Simulation summary

HSE06 gives Mn4PAs3 (Pm) (+3.6% uniaxial strain along [001]) a magnetic moment per atom of 1.46 μB per atom.
r²SCAN+D3(BJ)-ATM predicts that disodium oxide (Fd-3m) ((111)-plane biaxial strain: -2%) has a volume per atom of 39.8 Å³ per atom. In the lab, unstrained Na2O (Fm-3m) shows a volume of 14.25 Å³/atom (diffraction).
HSE12 gives BPH5Br (Cmc21) a theoretical band gap of 6.42 eV.
r²SCAN gives Ta4InSnC2 (P-6m2) an elastic tensor component C33 of 287.3 GPa, an elastic tensor component C44 of 108.5 GPa, a ν_VRH of 0.285, a longitudinal wave speed cL in a polycrystal of 4.833 km/s, a transverse elastic wave velocity in the polycrystal of 2.652 km/s and a Debye temperature ΘD from the average sound velocity of 352.4 K.